Calculated properties

Calculations on LiSc(CN2)2 [#10] with r²SCAN+D4 yield a formation enthalpy of -0.87 eV/atom. Calculations on BaN2 (barium pernitride) [#139] with r²SCAN+rVV10 yield a formation enthalpy of -0.75 eV/atom. In experiments on BaN2 (C2/c), the formation enthalpy is -172 kJ/mol. Calculations on InTe (indium monotelluride) [#12] with r²SCAN+rVV10 yield a formation enthalpy of -0.39 eV/atom. Measurements on InTe (I4/mcm) find a formation enthalpy of -71.2 kJ/mol, or -0.369 eV/atom (298.15 K, direct synthesis in a calorimetric bomb). Calculations on KBCN [#9] with r²SCAN+rVV10 yield a formation enthalpy of -0.13 eV/atom. Calculations on YRuH3 (yttrium ruthenium hydride) [#63] with DFT (PBEsol) yield a formation enthalpy of -0.54 eV/atom. With r2SCAN meta-GGA, we obtain for HgF2 (mercuric fluoride) [#62] a formation enthalpy of -1.60 eV/atom. Measurements on HgF2 (Fm-3m) find a formation enthalpy of -405 kJ/mol (298 K). Calculations on Bi2Te2S [R3m] with r²SCAN+rVV10 yield a formation enthalpy of -0.29 eV/atom. Calculations on LiMoO2(PO4) [P1] with r2SCAN meta-GGA yield a formation enthalpy of -2.20 eV/atom. Calculations on Si(OH)2F2 [#14] with r²SCAN+rVV10 yield a formation enthalpy of -2.34 eV/atom. With r2SCAN meta-GGA, we obtain for Li4O (lithium oxide) [#166] a formation enthalpy of -1.02 eV/atom. Calculations on Na6LiP5O16 [#9] with r²SCAN+rVV10 yield a formation enthalpy of -2.42 eV/atom. With r2SCAN meta-GGA, we obtain for 2H-niobium diselenide a formation enthalpy of -1.01 eV/atom. Calculations on AgSb2Se3Br [#11] with r2SCAN meta-GGA yield a formation enthalpy of -0.31 eV/atom. With r2SCAN meta-GGA, we obtain for La2ScBi3Te2 [I4/mmm] a formation enthalpy of -1.24 eV/atom. Calculations on CuSi2P3 [#9] with r2SCAN meta-GGA yield a formation enthalpy of -0.27 eV/atom. Calculations on Rb2Pd3Se4 (rubidium palladium selenide) [#69] with r²SCAN+rVV10 yield a formation enthalpy of -0.81 eV/atom. With r2SCAN meta-GGA, we obtain for the Mg-Ir-Al compound MgIr4Al3 [#229] a formation enthalpy of -0.94 eV/atom. With r2SCAN meta-GGA, we obtain for RbBa(CO3)F [#44] a formation enthalpy of -2.56 eV/atom. With HSE06 hybrid DFT, we obtain for TaSbO4 [#15] a formation enthalpy of -2.15 eV/atom. Calculations on LiZnP (lithium zinc phosphide) [#216] with HSE06 hybrid DFT yield a formation enthalpy of -0.65 eV/atom. With r2SCAN meta-GGA, we obtain for Li2ZnGeO4 (lithium zinc germanate) [#31] a formation enthalpy of -2.04 eV/atom. Calculations on CaCO3 (calcium carbonate) [#155] with r2SCAN meta-GGA yield a formation enthalpy of -2.41 eV/atom. As measured, CaCO3 (R-3c) has a formation enthalpy of -1206.9 kJ/mol (298 K). Calculations on Li7NBr4 [Imm2] with r2SCAN meta-GGA yield a formation enthalpy of -1.30 eV/atom. With r2SCAN meta-GGA, we obtain for Li2MgGeO4 (lithium magnesium germanate) [#31] a formation enthalpy of -2.36 eV/atom.